Calculated properties

crystal & space group & case & method & remark & result & expt. \\
\hline
Ta₈SbSe & P4mm, No. 99 & - & a learned potential, on a structure that the potential relaxed and DFT didn't & - & volume of the MLFF-optimized structure without DFT optimization 18.68 Å³ per atom; energy of formation ΔEf from a machine-learned interatomic potential at the geometry optimized with that potential rather than DFT -0.197 eV/atom; ML-potential decomposition energy (negative if stable, structure relaxed by the potential and not by DFT) 63 meV atom⁻¹ & - \\
Cs₄Li₄Cu₂Ga₂Se₅S₃ & C2, No. 5 & - & DD-RSH-CAM with spin-orbit coupling & - & calculated band gap 3.82 eV & - \\
Sr₁₄Cu₁₃As₁₄ & P6̄, No. 174 & treated as non-magnetic & DFT-r2SCAN & - & formation energy -0.96 eV/atom & - \\
LuMoO₃ & Pnma, No. 62 & - & DFT-r2SCAN & - & max. atomic moment 1.50 μB; μ0M 0.00 T; energy change from FM to the most stable non-FM ordering -145 meV per magnetic atom & - \\
AgMg23Mo7ReN32 & P1 & - & r2SCANh & - & calculated band gap 2.83 eV & - \\
GaAl6Sb7 & I-4m2 & - & HSE06 with spin-orbit coupling & - & offset of the lowest direct bandgap above the fundamental bandgap (HSE06 hybrid functional with spin–orbit interaction) 0.00 eV; Eg(HSE06) − Eg(HSE06+SOC) 0.23 eV & - \\
Mg₂Hg₂OF₆ & Fd3̄m, No. 227 & Li-on-Mg substitution (Li_Mg) & r2SCAN, against HSE06's band edges & - & acceptor ionization energy ΔEA from the valence band edge 1.09 eV; deepest defect transition level, from the nearer of the VBM and CBM 1.09 eV & - \\
HgIn14Ge6S28 & P-1 & - & r2SCANh & - & formation energy -0.57 eV/atom & - \\
Sr9B8O7N12 & Pm & - & r2SCAN+rVV10 & - & formation energy -1.79 eV/atom & - \\
ThRh₂As & Cmcm, No. 63 & - & r2SCAN+rVV10 & - & D_calc 11.24 g/cm^3; cohesive energy (E_coh) 6.25 eV/atom; total density of states (TDOS) at EF 0.668 per eV per atom & - \\
RbIn(CO3)(OH)2 & Cmcm & - & DFT-HSE06 & - & calculated smallest valence-to-conduction band separation at the same k-point 5.25 eV; calculated energy gap including spin-orbit interaction 5.25 eV & - \\
GaAl₂Se₃ & P3̄1m, No. 162 & - & r2SCAN+rVV10 & - & compression modulus 30 GPa & - \\
GaO & Pnnm, No. 58 & - & DFT-r2SCAN & - & compression modulus 26 GPa & - \\
Pt2SiP2Se & Pca21 & - & r2SCAN+rVV10 & - & D_calc 9.37 g/cm^3; decomposition energy (negative if stable) 41 meV atom⁻¹; cohesive energy (E_coh) 5.20 eV/atom & - \\
Mg₃Zr₄N₇ & I4/mmm, No. 139 & - & DFT-r2SCAN & - & magnetic moment per atom 0.00 Bohr magnetons per atom & - \\
TlTiTaO₆ & P2₁/c, No. 14 & - & r2SCAN+U & - & elastic shear modulus 63 GPa; Young's modulus 168 GPa & - \\
Mn₂TiO₅ & Cmcm, No. 63 & - & r2SCAN+U & - & compression modulus 144 GPa & - \\
RaAg₂SiSe₄ & I222, No. 23 & - & DD-RSH-CAM with spin-orbit coupling & - & calculated Eg^dir − Eg (DD-RSH-CAM) 0.22 eV & - \\
V₃Re₄Al & I4/mmm, No. 139 & (116) face & DFT-r2SCAN & - & work function 4.61 eV & - \\
NiPt & P3m1, No. 156 & - & DFT-r2SCAN & - & formation energy -0.06 eV/atom & NiPt (P4/mmm): formation enthalpy = -19 kJ/mol (298 K, calorimetry) \\
MnFe₂Al₂ & Cmmm, No. 65 & - & DFT-r2SCAN & - & formation energy -0.21 eV/atom & - \\
Ti₃SiB₄ & P6₃/mmc, No. 194 & - & DFT-r2SCAN & - & formation energy -0.97 eV/atom & - \\
BeV2O6 & P-1 & - & r2SCANh & - & average volume per atom 14.9 Å³ per atom & - \\
HfS2 & P-3m1 & neutral S vacancy & r2SCAN with the RPA's correction & - & RPA-corrected sulfur vacancy formation energy 4.26 eV & - \\
Hf₃N₂ & Immm, No. 71 & dilute Cu solute & DFT-r2SCAN & - & solution energy of Cu 2.44 eV; dissolution energy of copper at saturation 2.94 eV; volume change per Cu solute atom 13.4 Å^3; enthalpy of solution at saturation relative to that from the pure element 0.50 eV & - \\
CsNbWO5F2 & Pmm2 & - & r2SCAN+rVV10 & - & magnetic moment per atom 0.00 Bohr magnetons per atom & - \\
CoNi₃Ge₄ & Pm, No. 6 & - & DFT-r2SCAN & - & elastic shear modulus 76 GPa; Young's modulus 195 GPa & - \\
HfZr3SnB2N2 & P63mc & - & DFT-PBEsol & - & D_calc 8.61 g/cm^3; decomposition energy (negative if stable) 29 meV atom⁻¹; total density of states (TDOS) at EF 0.22 per eV per atom & - \\
CsIn₂GaTh₃Te₃ & Immm, No. 71 & - & r2SCAN+rVV10 & - & elastic shear modulus 18 GPa; Young's modulus 45 GPa & - \\
A15 Nb₃Ge & - & He interstitial defect (Heᵢ) & DFT-r2SCAN & in a cell of 16 atoms & binding energy for single-He insertion -2.92 eV; change in cell volume induced by one extra helium atom 6.9 Å^3 & - \\
alpha-LaS₂ & - & - & r2SCAN+rVV10 & - & elastic shear modulus 41 GPa; Young's modulus 105 GPa & - \\
CsAlF₄ & I4₁/a, No. 88 & - & DFT-r2SCAN & - & D_calc 3.29 g/cm^3; decomposition energy (negative if stable) 75 meV atom⁻¹; cohesive energy (E_coh) 4.88 eV/atom & - \\